the BiNaS2 (11-20) surface in R-3m (4.0 Å film) was studied in revPBE+D3(BJ), where its electron affinity equals 2.4 eV. Neutral antisite Ge on the Zn sublattice in Cu2GeTe4Zn in I-4 (under +0.8% of biaxial strain in the (001) plane, 40-atom cell) was studied in DFT (LDA) (remark: doubtful: the moment doesn't fit the electron count, so bands are partly filled on this k-mesh), where its net spin moment of the cell equals 0.706 μB and its largest spin moment on one atom equals 0.066 μB. Measurements on bulk PtS (tetragonal, B17, P42/mmc) find an optical gap of 0.8 eV (polycrystal). The (101) surface of PtS in P42/mmc (9.0 Å film) was studied in DFT-HSE06, where its calculated band gap equals 1.2 eV. Within optB88-vdW, AgB2F8Rb in Amm2 is found to have a mean electron effective mass of 0.89 electron masses. Within DFT-PBEsol, the (001) surface of HfTiSi in Cmcm (4.3 Å film) is found to have a density of states within about 0.2 eV of the Fermi level of 0.810 states/eV per atom. A Sn dopant on a Mo site in ordered W0.5Mo0.5N in Pmm2 (1 in 8) was studied in DFT-PBEsol, where its density of states within about 0.4 eV of the Fermi level equals 0.520 states/eV per atom. Within DFT-PBE, HfTe2 in P-3m1 is found to have a density of states within about 0.4 eV of the Fermi level of 0.260 states/eV per atom. the ordered Sn0.25Si0.75 (100) surface in Pmn21 (8.1 Å film, hydrogen-capped) was studied in DFT-r2SCAN, where its ionization potential equals 4.8 eV. A neutral Nb-on-Mo antisite (next to 3 S and 3 Se) in NbMo3S4Se4 in Pm (24-atom cell) was studied in optB88-vdW, where its density of states within about 0.4 eV of the Fermi level equals 0.356 states/eV per atom. Within r2SCAN+rVV10, an atomically thin sheet of ClCrO in Pmmn (1 layer) is found to have an ionization potential of 6.4 eV. Within DFT-PBE, the (11-20) surface of SrHfCO in R3m (6.9 Å film) is found to have an electron affinity of 2.1 eV. Experimentally, ClOY (P4/nmm) has a = 3.903, c = 6.597 Å (diffraction). ClOY in P4/nmm was studied in DFT (LDA), where its lattice constant a equals 3.828 Å and its lattice constant c equals 6.484 Å.